[r2SCAN meta-GGA] ordered Zr₀.₅Ti₀.₅PdSi [R3m, No. 160]: bulk modulus = 153 GPa
[DFT (PBEsol)] InCoMn₂N [P4/mmm, No. 123], under biaxial strain of -2% in the (001) plane (remark: doubtful): E_strain = 13.66 meV/atom
[RPA@r²SCAN] TiLiNaTeO₆ [R3, No. 146]: E_f = -2.13 eV atom⁻¹
[DFT (PBEsol)] Ga₃Co₆Fe [P2₁/m, No. 11]: minimum first-shell coordination distance d_min of Ga = 2.396 Å, largest Ga–ligand distance in the first coordination shell = 2.865 Å
[SevenNet-0 (machine-learned potential)] Pt₆PdCoGe₄ [Pm, No. 6] (remark: doubtful: it relaxed to a cell whose proportions differ from the given one's by over 8%): lowest optical phonon frequency at Γ (imaginary shown as negative) = 29.39 cm-1
[r2SCAN meta-GGA] AlHf₄C₃ [P6₃/mmc, No. 194]: unit-cell parameter a = 3.281 Å, lattice constant c = 24.89 Å, mass per unit volume = 11.12 g/cm^3, average nearest-neighbor distance = 2.347 Å, minimum first-shell coordination distance d_min of C = 2.223 Å, largest C–ligand distance in the first coordination shell = 2.377 Å
[RPA@r²SCAN] CuTiB [Cmcm, No. 63]: E_f = -0.59 eV atom⁻¹
[HSE06 hybrid DFT] ZnAg₂SiSe₂Te₂ [C2, No. 5]: calculated Eg^dir = 1.236 eV
[MACE-MPA-0 (machine-learned potential)] Cu5Ir [P4/mmm]: cell volume per atom = 12.5 Å³/atom
[DFT (PBEsol)] BeHgZn3Se5 [Imm2]: calculated Eg^dir = 0.797 eV
[r²SCAN+D3(BJ)-ATM] C₁₂H₃₀I₄N₂ [C2/m, No. 12] (remark: without LO-TO splitting): maximum zone-center phonon frequency (no LO-TO splitting) = 3172 cm-1 [experimental value: highest zone-centre phonon 3011 cm⁻¹ (ATR infrared)]
[r2SCAN meta-GGA] Mn₃Mg₃Se₂Te₄ [P3m1, No. 156]: maximum local spin moment = 4.446 Bohr magnetons